## BaAg2Te2 (Pnma, no. 62)
r2SCAN results
minimum direct band gap in r2SCAN (starting point of the model): 1.11 eV

## SrGeO3 (Pm-3m)
r2SCAN results
minimum direct band gap in r2SCAN (starting point of the model): 1.67 eV
experiment: smallest direct gap 3.5 eV (cubic perovskite)

## Ga2Se2S (Imm2, no. 44)
r2SCAN results
minimum direct band gap in r2SCAN (starting point of the model): 1.72 eV

## HgGa2Se2 (R-3m, no. 166)
r2SCAN results
minimum direct band gap in r2SCAN (starting point of the model): 1.38 eV